DFT results

Ag2CdSiSTe3 (Cm), Cm order with 67% unlike pairs by PET-MAD-S 1.6 (machine-learned potential) -> volume per atom 29.0 A^3/atom
Ti2GaN (P63/mmc), -0.8% uniaxial strain along [1-100] by PET-MAD-S 1.6 (machine-learned potential) -> volume per atom 12.9 A^3/atom
Zn2Cu9Ge (P4/mmm) by r2SCAN+SOC -> volume per atom 12.1 A^3/atom
Ni3Ca2 (P-3m1) by PBEsol -> volume per atom 21.7 A^3/atom
Nb3B4 (Immm) by r2SCAN -> volume per atom 10.5 A^3/atom; vs experiment: volume = 10.97 Å³/atom (diffraction)
La2InO2 (I4/mmm), +0.8% biaxial strain in the (001) plane by PET-OMAD-S (machine-learned potential) -> volume per atom 23.4 A^3/atom
Hf4Zn2Cd5 (P2/m) by HISS -> volume per atom 20.2 A^3/atom
C9H9NO2 (P-1), (001) in-plane biaxial strain of +1.2% by r2SCAN+D3(BJ) -> volume per atom 8.9 A^3/atom; vs experiment: unstrained C9H9NO2 (P-1): volume = 9.20 Å³/atom (150 K, diffraction)
Lu5SbBi4 (I4/m) by r2SCAN -> volume per atom 29.5 A^3/atom
CoPdSi (P63/mmc) by r2SCAN -> volume per atom 12.2 A^3/atom
GaCa2AgS4 (Pmn21) by PET-MAD-S 1.6 (machine-learned potential) -> volume per atom 25.7 A^3/atom
Ta5W2 (C2/m), -1.5% biaxial strain in the (001) plane by HSE06 -> volume per atom 17.1 A^3/atom